Computed values

Compound & Space group & System & Functional & Remark & Result & expt. \\
\hline
Mg$_{3}$AsN & Imma & - & r2SCAN & - & atomic volume 15 Å³ per atom & - \\
Cs3LiBSe4 & P-1 & - & PBE & - & calculated E$_{g}$ (direct) 1.72 eV & - \\
Li$_{4}$Ca$_{3}$Si$_{2}$N$_{6}$ & C2/m & - & AFQMC on cohesion (with the RPA's size correction) & - & AFQMC cohesive energy 4.51 eV per atom; fraction of the cohesive energy due to electron correlation 41 % & - \\
Pt$_{5}$C$_{2}$O$_{2}$Cl$_{10}$ & P1 & - & r2SCAN+D4 & - & density 5.28 g/cm³ & - \\
ZrNb$_{2}$B$_{2}$ & P4/mbm & - & r2SCAN & - & compression modulus 203 GPa & - \\
TlInSeS & P6$_{3}$mc & - & HSE06 & - & calculated band gap E$_{g}$ 0.6 eV & - \\
SrNi$_{5}$Sb$_{3}$ & Cmcm & compare: mixture & LDA against the same mixture & - & E(compound) − E(competing-phase mixture) in DFT-LDA -20 meV per atom & - \\
Pd2Sb & P4/nmm & no spin & r2SCAN & - & atomic volume 18 Å³ per atom & - \\
U$_{2}$VC$_{3}$ & R$\bar{3}$m & - & r2SCAN & the magnetic order is undecided & magnetic moment per atom 0.0 μB per atom & - \\
Mn$_{2}$PtTe$_{3}$I$_{2}$ & P$\bar{3}$m1 & - & r2SCAN+rVV10 & - & E$_{f}$ -0.6 eV per atom & - \\
BeBrCl & Cmc2$_{1}$ & - & HSE06+D3 & - & calculated E$_{g}$ (direct) 7.16 eV; density 3.15 g/cm³ & - \\
OsAsTe & F$\bar{4}$3m & - & r2SCAN & - & density 9.97 g/cm³; E$_{hull}$ (compound itself excluded from the hull) 153 meV per atom; atomization energy per atom 4.54 eV per atom & OsAsTe (arsenopyrite type, P21/c): density = 10.99 g/cm³ (298 K, X-ray density) \\
2H-barium nickelate & P6$_{3}$/mmc & - & r2SCAN+rVV10 & - & E$_{f}$ -2.0 eV per atom & - \\
MnReF$_{6}$ & R3 & - & r2SCAN+U & - & calculated band gap E$_{g}$ 2.5 eV & - \\
ScTi2Zn2 & I4/mmm & - & PBE & - & magnetic moment per atom 0.0 μB per atom & - \\
LiOH·H$_{2}$O & Cmc2$_{1}$ & - & r2SCAN+D4 & - & calculated band gap E$_{g}$ 5.5 eV & - \\
sodium orthovanadate & Pmn2$_{1}$ & NM calculation & r2SCAN & - & E$_{f}$ -2.3 eV per atom & Na3VO4 (phase not stated): formation enthalpy = -420 kcal/mol (298 K) \\
Cs2PtI2Cl4 & I4/mmm & - & HSE06 under pressure (with r2SCAN+rVV10's cells and pressures) & - & volume deformation potential a$_{V}$ of the smallest direct HSE06 gap 3.53 eV & - \\
Na$_{2}$CdO$_{2}$ & C2/c & - & PBEsol & - & calculated band gap E$_{g}$ 1.0 eV & - \\
dichromium nitride & P$\bar{3}$1m & - & r2SCAN & - & E$_{f}$ -0.4 eV per atom & formation enthalpy = -31 kcal/mol (hexagonal close-packed, N superlattice, 298 K) \\
Tl$_{4}$Nb$_{2}$S$_{11}$ & C2 & - & r2SCAN+rVV10 & - & atomic volume 25 Å³ per atom & Tl4Nb2S11 (P-1): volume = 25.44 Å³/atom (diffraction) \\
Sm$_{3}$Rh$_{2}$ & R$\bar{3}$ & - & PBE & - & atomic volume 25 Å³ per atom & volume = 24.08 Å³/atom (diffraction) \\
K$_{2}$Hg$_{3}$Ge$_{2}$Te$_{8}$ & C2 & - & r2SCAN+rVV10 & - & magnetic moment per atom 0.0 μB per atom & - \\
Gd2Co5B4 & Fmmm & - & r2SCAN & - & E$_{f}$ -0.4 eV per atom & - \\
rock-salt CdS & Fm-3m & - & HSE06 with spin-orbit coupling & - & offset of the lowest direct bandgap above the fundamental bandgap (HSE06 hybrid functional with spin–orbit interaction) 1.48 eV; decrease in the HSE06 bandgap on including SOC 0.00 eV & - \\
U$_{3}$Rh$_{3}$Ga$_{8}$ & Imm2 & - & r2SCAN & - & largest atomic magnetic moment 2.26 μ_B; magnetization 0.00 T; absolute spin polarisation at the Fermi level 0.0 %; min(E$_{non}$-FM) − E$_{FM}$ -17 meV per magnetic atom & - \\
Co$_{4}$Fe$_{5}$Ge$_{3}$O$_{16}$ & Cm & - & r2SCAN+U & - & density 5.54 g/cm³ & - \\
BiUTe & I4/mmm & - & r2SCAN+rVV10 & - & largest atomic magnetic moment 2.76 μ_B; magnetization 0.00 T; absolute spin polarisation at the Fermi level 0.0 %; min(E$_{non}$-FM) − E$_{FM}$ -5.3 meV per magnetic atom & BiUTe (P4/nmm): saturation moment per atom = 0.7333 μB (single crystal, along c, 2 K, VSM magnetisation against field) \\
dicalcium manganate & I4/mmm & - & r2SCAN+U+rVV10 & - & calculated band gap E$_{g}$ 1.4 eV & - \\
RaAg$_{3}$(PO$_{4}$)$_{2}$ & C2/m & - & r2SCAN & - & atomic volume 14 Å³ per atom & - \\
KBaAu2Sb2 & P-3m1 & - & r2SCAN+rVV10 & - & density 7.25 g/cm³; E$_{hull}$ (compound itself excluded from the hull) 9 meV per atom; atomization energy per atom 3.47 eV per atom; total DOS at the Fermi energy 0.24 per eV per atom & - \\
Mn3VO6 & C2 & - & r2SCAN+U & - & atomic volume 11 Å³ per atom & - \\